DFT results

With r²SCAN+SOC, we obtain for TiHfSb (space group I4mm) an enthalpy of formation of -0.4 eV/atom.
Calculations on AcHgO6I (space group P312) (biaxially strained by +1.5% in the (0001) plane) with SCAN+rVV10 yield a ΔE vs. the undeformed cell of 4.541 meV per atom and a mean in-plane stress σ_∥ (positive = tensile) of 3.179 GPa.
With DFT (PBEsol), we obtain for KTlBr2 (space group P4/mmm) a mean atomic volume of 35 A^3/atom.
Calculations on FeSi4 (space group Fmmm) with DFT (r2SCAN) yield a lattice constant a of 5.260 angstrom, a unit-cell parameter b of 5.261 angstrom, a lattice parameter c of 10.14 angstrom, a mass density of 3.980 g/cm³, a mean nearest-neighbour (NN) spacing of 2.292 angstrom and an average distance between Fe and its 8 nearest neighbours of 2.292 angstrom.
With DFT-LDA, we obtain for wurtzite indium arsenide (uniaxial strain ∥ [0001]: +1.6%) a mean atomic volume of 27 A^3/atom. Experimentally, unstrained InAs (F-43m) has a volume of 27.79 Å³/atom (diffraction).
Calculations on Mg3BeSe2Te2 (space group R3m) with rSCAN yield an electron effective mass of 0.22 m_e.
With DFT (r2SCAN), we obtain for HgBe4S2Te3 (space group R3m) a mass density of 5.304 g/cm³, a mean nearest-neighbour (NN) spacing of 2.295 angstrom, a lattice constant a of 3.893 angstrom, a lattice parameter c of 48.91 angstrom and a Be-site bond length averaged over the 4 nearest neighbours of 2.342 angstrom.
Calculations on Na7LiTe4 (space group P-43m) with PET-OMat-S (machine-learned potential) yield a mean atomic volume of 32 A^3/atom.
With r²SCAN+SOC, we obtain for In4LaY (space group F-43m) a theoretical VBM–CBM gap of 0.0 eV.
Calculations on hexagonal InGaO3 (space group P63/mmc) (-2.25% uniaxial strain along [11-20], other dimensions held) with r²SCAN+D4 yield a static ε_r of 11.
With SevenNet-0 (machine-learned potential), we obtain for SrLaZnNbO6 (space group P1) a mean atomic volume of 13 A^3/atom.
With TM, we obtain for vacancy-ordered double perovskite Rb2WCl6 (space group Fm-3m) a DOS within ~0.2 eV of E_F of 1.183 states/eV per atom.
Calculations on W2TiAl (space group P42/mmc) with DFT (PBEsol) (remark: without LO-TO splitting) yield a highest-frequency Γ mode without LO–TO splitting of 350 cm^-1.
With DFT (r2SCAN), we obtain for W2Mo (space group Cmcm) a softest optical mode frequency at q = 0 (negative if unstable) of 120.8 cm^-1.
With HSE12s, we obtain for Al5As2Sb3 (space group R3m) a theoretical VBM–CBM gap of 1.1 eV.
With DFT (PBEsol), we obtain for antiperovskite La3InN a lattice constant a of 5.064 angstrom, a mass density of 6.976 g/cm³, a mean nearest-neighbour (NN) spacing of 2.742 angstrom and an average distance between La and its 2 nearest neighbours of 2.532 angstrom. In the lab, La3InN (Pm-3m) shows a = 5.128 Å and a density of 6.821 g/cm³ (cubic, calculated from X-ray lattice parameter).
Calculations on cadmium telluride (CdTe) (biaxially strained by -2% in the (111) plane) with DFT (PBEsol) yield a ΔE vs. the undeformed cell of 6.653 meV per atom and a mean in-plane stress σ_∥ (positive = tensile) of -1.506 GPa.
With PET-OMat-S (machine-learned potential), we obtain for Zr2TiAu (space group P4/mmm) an elastic stiffness constant C44 of 74.23 GPa, a Poisson's ratio ν_H in the Hill approximation of 0.311, a polycrystalline longitudinal sound velocity of 4.393 km s⁻¹, a transverse elastic wave velocity in the polycrystal of 2.301 km s⁻¹ and a θ_D from the mean sound velocity of 281.8 K.
With HSE06+D3(BJ), we obtain for TiPtS2Se2 (space group P-3m1) (at 1.5 GPa) a softest optical mode frequency at q = 0 (negative if unstable) of 50.21 cm^-1.
With DFT (r2SCAN), we obtain for CaTlN (space group P4/nmm) an enthalpy of formation of -0.5 eV/atom.
With HSE06+D3, we obtain for PdSe2Br2Cl4 (space group P-1) (at 6 GPa) (remark: doubtful: the cells may differ in a second way, such as a distortion that only some of them made, so their differences needn't come from the stated change) a theoretical minimum direct band gap of 2.459 eV.
With r²SCAN+rVV10, we obtain for graphite (carbon) (space group P63/mmc) (uniaxial strain ∥ [1-100]: +1%) a softest optical mode frequency at q = 0 (negative if unstable) of 44.75 cm^-1.
With DFT (PBEsol), we obtain for BeCd4SeTe4 (space group Imm2) (remark: doubtful) a static ε_r of 13.
With DFT (PBEsol), we obtain for matlockite-type BaFCl (space group P4/nmm) (+2.4% shear deformation between [001] and [110]) (remark: without LO-TO splitting) a highest-frequency Γ mode without LO–TO splitting of 283 cm^-1.
Calculations on HfNb5Pd2 (space group Immm) with HSE12 (remark: doubtful: the cell and its end members may not have kept one structure) yield a formation energy referenced to the Cmmm phases of Nb3Pd and Hf3Pd of 108.8 meV per atom.
Calculations on LaZn2Al2 (space group I4/mmm) with DFT (PBEsol) yield an enthalpy of formation of -0.5 eV/atom.
With hybrid DFT (HSE06), we obtain for niobium phosphide (NbP) (space group Pnma) a mean atomic volume of 16 A^3/atom.
Calculations on ZnSnS3 (space group R-3) with HSE06+D3(BJ) yield a theoretical VBM–CBM gap of 2.3 eV.
With DFT (PBEsol), we obtain for Rb2CsTeH (space group P4/mmm) a theoretical minimum direct band gap of 2.333 eV.
Calculations on Y2PdAl6 (space group P-3m1) with HISS yield a DOS within ~0.2 eV of E_F of 0.358 states/eV per atom.
With TM, we obtain for Sr2Cu (space group Fm-3m) a theoretical VBM–CBM gap of 0.0 eV.
Calculations on CsCaLaCl6 (space group P312) (same cell size and shape as CsCaLaBr6) with WC yield a theoretical minimum direct band gap of 4.552 eV.